Calculated properties

formula & symmetry & system & theory & remark & average volume per atom [Å3/atom] & measured \\
\hline
Td-tantalum iridium tetratelluride & - & +1% isotropic strain within the (001) plane & MACE-MPA-0+D3(BJ) (machine-learned potential) & - & 26.0 & - \\
ordered BaHg0.5Cd0.5O2 & P4/mmm & - & PBEsol & - & 20.5 & - \\
AgMo4 & Fmmm & - & PBE & - & 16.2 & - \\
ordered NiGe0.125Si0.875 & R3 & - & PBE & - & 11.8 & - \\
Zr2CSi & R-3m & at 2 GPa & PBE & doubtful & 15.9 & - \\
HfZrTi2O8 & C2/m & - & CHGNet 0.3.0 (machine-learned potential) & - & 11.8 & - \\
ordered HfS1.25Se0.25Te0.5 & P3m1 & at 2 gigapascals & r²SCAN+D3(BJ) & - & 23.1 & - \\
Pb2TiSnO6 & Fm-3m & - & PBE & - & 13.2 & - \\
titania & Fd-3m & -1.5% isotropic strain within the (110) plane & PET-OMAD-S (machine-learned potential) & - & 23.8 & unstrained TiO2 (P42/mnm): volume = 10.39 Å³/atom (diffraction) \\
SiGe & R-3m & - & PBEsol & - & 21.5 & - \\
CrAgF3 & I4/mcm & without spin polarization & LDA & - & 11.4 & - \\
GaTiCl6 & R3 & - & rVV10 & - & 23.9 & - \\
Si7C & P-43m & - & PET-OMat-S (machine-learned potential) & - & 17.5 & - \\
diarsenic trioxide & P42/mcm & - & r2SCAN & - & 12.5 & As2O3 (P21/c): volume = 15.41 Å³/atom (diffraction) \\
CuSnO2 & P4mm & - & rVV10 & - & 16.2 & - \\
MoTa2 & Fmmm & - & PET-OMAD-S (machine-learned potential) & - & 16.8 & - \\